DFT results

Mn$_2$Pt$_2$O$_7$ (space group Fd$\bar{3}$m) was studied in r2SCAN+U, where its average volume per atom equals 10.7 Å³/atom. PrCuO$_2$ (space group R$\bar{3}$m) was studied in DFT-r2SCAN, where its average volume per atom equals 17.7 Å³/atom. Experimentally, it has a volume of 17.34 Å³/atom (diffraction). Within DFT-r2SCAN, MoMnFe (space group R$\bar{3}$m) is found to have an average volume per atom of 12.9 Å³/atom. Within r2SCAN+rVV10, K$_2$Al$_2$Sb$_3$ (space group P2$_1$/c) is found to have an average volume per atom of 31.5 Å³/atom. Experimentally, it has a volume of 31.62 Å³/atom (293 K, diffraction). Within r2SCAN+rVV10, C14S4F8 (space group P21/c) is found to have an average volume per atom of 13.3 Å³/atom. In experiments on it, the volume is 14.04 Å³/atom (293 K, diffraction). Ba3Lu2Zn5O11 (space group F-43m) was studied in DFT-r2SCAN, where its average volume per atom equals 14.5 Å³/atom. Measurements on Ba3Lu2Zn5O11 (F-43m) find a volume of 14.49 Å³/atom (diffraction). Within DFT-r2SCAN, Ta$_8$NbW$_2$ (space group C2/m) is found to have an average volume per atom of 17.6 Å³/atom. Au$_7$Zn$_2$Ga$_2$ (space group C2/m) was studied in DFT-r2SCAN, where its average volume per atom equals 17.9 Å³/atom. Within DFT-r2SCAN, SrCo$_2$AsN (space group Cmcm) is found to have an average volume per atom of 14.8 Å³/atom. Within DFT-r2SCAN, Ba3CuAu3 (space group Imm2) is found to have an average volume per atom of 30.9 Å³/atom. C$_{14}$H$_{11}$N$_3$O$_2$S (space group P$\bar{1}$) was studied in r2SCAN+rVV10, where its average volume per atom equals 10.1 Å³/atom. CaIn$_4$Sn (space group Cmcm) was studied in DFT-r2SCAN, where its average volume per atom equals 26.3 Å³/atom. Within DFT-r2SCAN, CaNi$_2$P$_2$ (space group P4/nmm) is found to have an average volume per atom of 14.3 Å³/atom. Within DFT-r2SCAN, PbHfGeO5 (space group C2/c) is found to have an average volume per atom of 14.2 Å³/atom. Sr$_2$PdGe$_3$ (space group Fmmm) was studied in DFT-r2SCAN, where its average volume per atom equals 24.5 Å³/atom. Sc$_4$Pd$_5$Zn (space group P4/mmm) was studied in DFT-r2SCAN, where its average volume per atom equals 17.1 Å³/atom.